calcium chromium vanadium oxide Ca$_2$CrVO$_6$ (No. 14) by r2SCAN+U → B$_0$ 191 GPa
AlMg$_2$SiB$_4$ (No. 187) by r2SCAN meta-GGA → B$_0$ 138 GPa
magnesium cadmium iodide MgCdI$_4$ (No. 164) by r2SCAN+rVV10 → shear modulus of elasticity 10 GPa, Young's modulus of elasticity 25 GPa
Rb-Ag compound Rb$_3$Ag (No. 12) by r2SCAN meta-GGA → average volume per atom 65.9 Å^3/atom
MgAs$_2$P$_2$ (No. 92), temperature: 900, bands: hse06, carriers: electrons, doping: 19 by AMSET without the carriers' screening of phonons (r2SCAN's bands fitted to HSE06's, with spin-orbit coupling) → AMSET electron drift mobility at T = 900 K 15 cm²/Vs, μ$_e$ (AMSET, 900 K, second-best axis) 18 cm²/Vs, Fröhlich scattering fraction for electrons in the impurity-free crystal at 900 K 92 %, polar optical phonon scattering rate of electrons in the pure crystal at 900 K 81.3 per ps, electron drift mobility μ computed using AMSET at a carrier density of 10¹⁹ cm⁻³ and 900 K 12 cm²/Vs, σ (AMSET, n$_e$ = 10¹⁹ cm⁻³, T = 900 K) 20 S/cm
BaLaScZrO6 (R3) by r2SCAN meta-GGA → magnetization M 0.00 μ_B/atom
gallium titanium oxide Ga$_2$Ti$_6$O$_{13}$ (No. 12) by r2SCAN meta-GGA → r2SCAN-calculated ε$_{inf}$ 5.76
barium tin iridium oxide BaSnIr$_2$O$_6$ (No. 63) by HSE06 hybrid DFT → average volume per atom 15.6 Å^3/atom
bismuth tin oxide Bi$_{12}$SnO$_{20}$ (No. 197), wavelength: 248, thickness: 2000, diameter: 50, bias: 3, gap: HSE06, bands: hse06 by AMSET (on HSE06's bands) → μ$_n$ (photodiode) 14.5 cm²/Vs, photodiode hole mobility μ$_h$ 8.9 cm²/Vs
Zr$_3$MnRb$_2$O$_2$F$_{12}$(001) (No. 44), alternative slab cut by r2SCAN+U+rVV10 → surface energy per unit area 0.64 J/m^2
CrSiP$_2$ON$_5$ (No. 8) by HSE06 hybrid DFT → theoretical smallest valence-to-conduction band separation at the same k-point 4.13 eV
Nb8Mo6O7 (P4/mmm) by r2SCAN meta-GGA → density ρ 8.37 g/cm^3, ΔE vs. competing phases 56 meV per atom, cohesive energy (E$_{coh}$) 6.45 eV atom⁻¹, total density of states (TDOS) at E$_F$ 0.33 per eV per atom
mercury phosphide HgP$_2$ (No. 194) by optB86b-vdW → density ρ 6.41 g/cm^3, ΔE vs. competing phases 23 meV per atom
K3SbSeS3 (R3c) by r2SCAN meta-GGA → high-frequency dielectric constant 3.87
lanthanum bismuth titanium oxide La$_2$Bi$_2$Ti$_2$O$_3$ (No. 139) by r2SCAN meta-GGA (remark: only rough, in a semimetal) → median-to-maximum ratio of the plasma frequencies along the three principal axes 0.51
Y$_3$GeSe$_2$ (No. 71), spin-orbit: if heavy by r2SCAN meta-GGA → line resistivity at 8 nm linewidth and 300 K (square cross-section, r2SCAN with any spin-orbit coupling correction) 33.0 micro-ohm cm
FeBe4 (I4/m) by r2SCAN meta-GGA → density ρ 3.67 g/cm^3, ΔE vs. competing phases 91 meV per atom, cohesive energy (E$_{coh}$) 4.02 eV atom⁻¹, total density of states (TDOS) at E$_F$ 0.16 per eV per atom
erbium orthoborate (No. 2) by r2SCAN+rVV10 → average volume per atom 9.8 Å^3/atom; vs experimental value: ErBO3 (C2/c): volume 10.79 Å³/atom (293 K, diffraction)
PbSbPS(0001) (No. 160) by r2SCAN meta-GGA → surface energy per unit area 0.32 J/m^2
Ti-V-Tc compound TiVTc$_2$ (No. 123) by r2SCAN meta-GGA → B$_0$ 242 GPa
mercuric fluoride (No. 136) by G0W0@r2SCAN (with r2SCAN's spin-orbit coupling added) → theoretical minimum direct band gap (G0W0+SOC) 3.87 eV, smallest vertical gap minus band gap by single-shot GW including spin-orbit effects 0.16 eV
Cs3KSnO4 (P21/c) by r2SCAN meta-GGA → density ρ 4.69 g/cm^3, ΔE vs. competing phases -9 meV per atom, cohesive energy (E$_{coh}$) 3.59 eV atom⁻¹
Co2Ti10N5I3 (P-4m2), wavelength: 555, thickness: 200 by r2SCAN, from the optical spectrum → plasma frequency of the conduction electrons 2.64 eV
neodymium bismuth oxide Nd$_2$BiO$_2$ (No. 139), (101) surface by r2SCAN+rVV10 → WF 3.90 eV
OF2 (Aea2) by HSEsol → formation energy from the elements 0.04 eV atom⁻¹
(NO)F·4HF(031) (No. 9) by r2SCAN+rVV10 → surface energy per unit area 0.22 J/m^2
Be$_3$GeSiON$_4$ (No. 44) by HSE06 hybrid DFT → theoretical smallest valence-to-conduction band separation at the same k-point 5.16 eV, bandgap calculated with spin–orbit coupling (SOC) 5.00 eV, density ρ 3.99 g/cm^3, ΔE vs. competing phases 37 meV per atom
SnGe3Se4 (R3m), temperature: 900, bands: hse06, carriers: electrons, doping: 19 by AMSET without the carriers' screening of phonons (r2SCAN's bands fitted to HSE06's, with spin-orbit coupling) → n-type Seebeck coefficient S (10¹⁹ cm⁻³, 900 K, AMSET) -264 μV/K, (S²σ)_max (n-type, T = 900 K, AMSET) 31.4 μW/(cm K²), n-type PF_max at 900 K (AMSET, best axis) 40.2 μW/(cm K²), thermoelectric power factor (PF) anisotropy ratio, best/worst axis, with electron doping optimised for the best axis (AMSET, T = 900 K) 1.5, peak dimensionless figure of merit for electron carriers at 900 K with an assumed phonon thermal conductivity κ$_{ph}$ 1.14
WYBaRbO$_6$ (No. 129) by derived from AMSET without the carriers' screening of phonons (r2SCAN's bands fitted to HSE06's, with spin-orbit coupling), and from the phonons' Boltzmann equation (r2SCAN) → ZT_max (n-type, T = 900 K, κ$_{ph}$ scaled from 300 K) 0.3
K5(O2)Br3 (C2/m) by r2SCAN+rVV10 → B$_0$ 17 GPa
Hf3Be2C4 (R-3m), (0001) surface by r2SCAN meta-GGA → surface energy per unit area 1.85 J/m^2
Bi$_{12}$SnGa$_4$Zn$_6$Cs$_4$ (No. 217), temperature: 600, bands: hse06, doping: 19 by Boltzmann transport at a constant relaxation time (r2SCAN's bands fitted to HSE06's, with spin-orbit coupling) → thermopower at n = 10¹⁹ cm⁻³ and T = 600 K within the constant scattering time approximation -343 μV/K, m*$_{cond}$ (10¹⁹ electrons/cm³, 600 K) 0.70 m_0, n-type complexity factor N$_v$*K* at 600 K and n = 10¹⁹ cm⁻³ 2.8, peak thermoelectric power factor (PF) for electrons at 600 K with a constant relaxation time of 10 fs 25.1 μW/(cm K²), best-axis power factor S²σ at optimal electron doping at 600 K for a relaxation time of 10 fs 25.1 μW/(cm K²), peak σS² along the most favorable axis relative to σS² along the least favorable axis at equal n-type doping (600 K) 1.0